{"formula": "rock-salt InP", "sg": "Fm-3m, no. 225", "case": "(001) in-plane biaxial strain of -1.5%", "xc": "GFN1-xTB (tight binding)", "volume [Å³ per atom]": 19.5, "observed": "unstrained InP (F-43m): volume = 25.27 Å³/atom (diffraction)"}